PBE0 predicts that SrHI3O9 [P21/c] has a volume of 15.4 Å³ per atom. PBE0 predicts that CuCd(SeO3)2 [P21/c] has a volume of 14.8 Å³ per atom. As measured, CuCd(SeO3)2 (P21/c) has a volume of 14.13 Å³/atom (293 K, diffraction). r2SCAN meta-GGA predicts that monoclinic copper(II) fluoride [#14] has a volume of 11.5 Å³ per atom. In experiments on CuF2 (P21/c), the volume is 11.57 Å³/atom (diffraction). BEEF-vdW predicts that Fe2GeO4 [Fd-3m] has a volume of 10.9 Å³ per atom. In experiments on Fe2GeO4 (Fd-3m), the volume is 10.63 Å³/atom (diffraction). rVV10 gives orthorhombic osmium diantimonide [#58] a volume of 22.9 Å³ per atom. Experiment gives it a volume of 21.24 Å³/atom (298 K, diffraction). PBE0 gives ferberite (iron tungstate) a volume of 11.3 Å³ per atom. As measured, it has a volume of 11.31 Å³/atom (diffraction). PBE+D3 gives cubic perovskite potassium cobalt fluoride a volume of 13.6 Å³ per atom. In experiments on KCoF3 (Pm-3m), the volume is 13.49 Å³/atom (diffraction). revPBE gives cubic CePt$_{2}$ [#227] a volume of 19.9 Å³ per atom. r2SCAN+rVV10 gives MnP-type nickel monosilicide a volume of 11.8 Å³ per atom. Measurements on it find a volume of 12.15 Å³/atom (diffraction). optB86b-vdW predicts that red bronze KMo$_{3}$O$_{9}$ has a volume of 13.6 Å³ per atom. Measurements on KMo3O9 (C2/m) find a volume of 13.59 Å³/atom (diffraction). revTPSS gives chalcopyrite copper gallium telluride a volume of 27.1 Å³ per atom. DFT (PBE) predicts that monoclinic boron carbide [#8] has a volume of 7.3 Å³ per atom.